Within r²SCAN, Ti5NbC2N2 (C2) is found to have an atomic volume of 11.8 A^3/atom. MnW (Pm-3m) was studied in PET-OMat-S (machine-learned potential) (remark: not the ground state), where its Hill-averaged shear modulus G_H equals 44.85 GPa, its Young's modulus E in the Hill approximation equals 126.6 GPa, its energy relative to the Cmmm phase equals -17.35 meV per atom and its VRH Poisson's ratio equals 0.411. Within GGA-PBEsol, Zn4S3Se (Pm) (+0.75% [001] uniaxial strain) is found to have a calculated band-gap energy of 1.73 eV. Pd4SiGe (P-6m2) (at 6 gigapascals) was studied in GGA-PBEsol, where its lattice constant a equals 4.182 Å, its length of lattice vector c equals 5.485 Å, its ρ equals 10.52 g/cm^3, its mean NN distance equals 2.513 Å, its shortest Si–neighbor distance in the first coordination shell equals 2.414 Å and its first-shell Si bond distance (max.) equals 2.414 Å. Within r²SCAN, AlInSc2N4 (P2/m) is found to have a calculated lowest direct band-gap energy E_dir of 1.932 eV. ZrHfN2 (P4/mmm) (+2.4% (001) biaxial strain) was studied in LAK, where its calculated band-gap energy equals 0.00 eV. CdCl2 (R-3m) (+1% biaxial strain in the (0001) plane) was studied in r²SCAN+D3(BJ)-ATM (remark: without LO-TO splitting), where its ω_max(Γ) equals 227 1/cm. Within MACE-MPA-0 (machine-learned potential), cubic CsPbBr3 (Pm-3m) is found to have a polycrystalline P-wave velocity of 2.669 km s⁻¹, a v_t (polycrystal) of 1.341 km s⁻¹ and a θ_D from the mean sound velocity of 127.3 K. As measured, unstrained FePd3 (Pm-3m) has a band gap of 0 eV (a metal, no gap). L12 FePd3 (-1.2% (001) biaxial strain) was studied in WC, where its calculated band-gap energy equals 0.00 eV. In experiments on FeLaO3 (Pnma), the ordered moment is 4.4 μB (for Fe, at 110 K, by neutron diffraction, on a polycrystal). Within r²SCAN, FeLaO3 (Pm-3m) (at 20 gigapascals) is found to have a DOS near E_F (about ±0.2 eV) of 0.369 states/eV per atom, a spin polarization near the Fermi level of -51.96 % and a maximum atom-resolved spin moment of 2.830 μB. Within r²SCAN, Li2AgPd (Fm-3m) (remark: doubtful) is found to have a mean Fermi velocity ⟨v_F⟩ of 9.501 10⁵ m/s. Within PET-OMAD-S (machine-learned potential), Pb5C2Ge3 (I-4m2) is found to have an elastic stiffness coefficient c44 of 20.99 GPa. Ba7CaPb8O24 (Pm-3m) was studied in SevenNet-l3i5+D3(BJ) (machine-learned potential), where its heat of formation equals -1.76 eV atom⁻¹. In the lab, InCuSe2 (I-42d) shows a band gap of 1.05 eV (optical absorption). chalcopyrite InCuSe2 was studied in PBE0, where its calculated lowest direct band-gap energy E_dir equals 1.336 eV. Within GGA-PBEsol, InAl2Sb3 (P3m1) (+0.5% uniaxial strain along [0001]) is found to have a calculated lowest direct band-gap energy E_dir of 0.619 eV. YH2F (P4/mmm) was studied in GGA-PBEsol, where its atomic volume equals 19.3 A^3/atom. Within LDA, ReWS4 (P-6m2) (at 6 gigapascals) is found to have a DOS near E_F (about ±0.2 eV) of 0.447 states/eV per atom. Sr2SbNbO6 (P4/mmm) was studied in LDA (remark: doubtful: it includes the strain energy of another functional's geometry), where its heat of formation equals -2.68 eV atom⁻¹. Within GGA-PBE, Ge3Sn (P2/m) is found to have an atomic volume of 26.9 A^3/atom. Experimentally, GaAlO3 (alloy, R-3c) has a band gap of 6.45 eV (film, XPS energy-loss onset). GaAlO3 (Cm) was studied in PBE0@PBE, where its calculated lowest direct band-gap energy E_dir equals 5.597 eV. Within GLLB-SC, CdPtF6 (R-3m) (remark: doubtful) is found to have an effective mass of electrons of 1.76 m_0. Ge2SnSiO8 (Pm) (+0.5% (001) biaxial strain) was studied in GGA-PBEsol, where its lattice constant a equals 4.469 Å, its b equals 2.940 Å, its length of lattice vector c equals 8.912 Å, its ρ equals 5.958 g/cm^3, its mean NN distance equals 1.873 Å and its shortest Ge–neighbor distance in the first coordination shell equals 1.899 Å. VLi2O3 (Cc) (ferromagnetic (001) planes stacked antiferromagnetically) was studied in GGA-PBE, where its atomic volume equals 8.5 A^3/atom. Ga3SbS4 (I4/mmm) (-1.5% (001) biaxial strain) was studied in RPBE (remark: doubtful), where its DOS near E_F (about ±0.2 eV) equals 0.444 states/eV per atom. tetragonal rutile SnO2 (+1% [001] uniaxial strain) was studied in LDA, where its total energy per atom referenced to zero strain equals 1.086 meV per atom and its uniaxial stress (+ tensile, − compressive) equals 2.847 GPa. NbBiPb2O6 (P4/mmm) was studied in GGA-PBE (remark: doubtful: it includes the strain energy of another functional's geometry), where its heat of formation equals -1.43 eV atom⁻¹. Measurements on Bi2O2Se (I4/mmm) find a volume of 18.49 Å³/atom (diffraction). Bi2O2Se (I4/mmm) was studied in GGA-PBE, where its atomic volume equals 19.1 A^3/atom. HfTiCN (Pm) (+1.6% [001] uniaxial strain) was studied in r²SCAN, where its lattice constant a equals 6.313 Å, its b equals 4.407 Å, its length of lattice vector c equals 7.154 Å, its ρ equals 9.429 g/cm^3, its mean NN distance equals 2.185 Å and its shortest Hf–neighbor distance in the first coordination shell equals 2.204 Å. Within PET-OMAD-S (machine-learned potential), Sn2Mo (P6222) is found to have a bulk modulus B of 134 GPa. LiAlSe2 (Pna21) was studied in GGA-PBEsol, where its heat of formation equals -1.06 eV atom⁻¹. Within GGA-PBE, Ga3B2As4Sb (R3m) (+1% (0001) biaxial strain) is found to have a total energy per atom referenced to zero strain of 1.964 meV per atom and a mean in-plane stress (negative in compression) of 1.495 GPa. GeBi2Se2Te2 (Imm2) was studied in GGA-PBEsol, where its ρ equals 7.130 g/cm^3, its mean NN distance equals 2.778 Å, its lattice constant a equals 5.920 Å, its b equals 5.986 Å, its length of lattice vector c equals 11.88 Å and its first-shell ⟨d⟩ at the Bi site equals 2.965 Å.